Computed values

Formula & Functional & Calculated direct band gap [eV] & Crystallographic density D$_x$ [g/cm3] & lab value \\
\hline
scheelite LaNbO$_4$ & PBE0 & 6.63 & 5.81 & LaNbO4 (monoclinic fergusonite, C2/c): band gap = 4.35 eV (powder, UV-vis diffuse reflectance); LaNbO4 (monoclinic, C2/c): density = 5.906 g/cm³ (powder, X-ray density, XRD unit cell) \\